First-principles data

formula, symmetry, system, functional, cell volume per atom [Å³ per atom], experimental value
WC-type MoN, P-6m2, -, LDA, 10, MoN (P63mc): volume = 10.01 Å³/atom (diffraction)
WPtAg, P4/nmm, +1.2% (001) biaxial strain, HSEsol, 16, -
TiWS2Te2, P3m1, -, HSE06+D3(BJ), 21, -
Lu2WO6, I-42m, -, r2SCAN+rVV10, 13, "Lu2WO6 (P2/c): volume = 11.96 Å³/atom (300 K, diffraction)"
TaWMoC3, R3, -, r2SCAN+SOC, 11, -
BaZn2AlSi, Fmm2, -, r²SCAN, 21, -
K3Nb2BiO9, P-3m1, -, GGA-PBEsol, 13, -
HfSn3S3Se5, P3m1, uniaxial [11-20] strain of +1.5%, rVV10, 26, -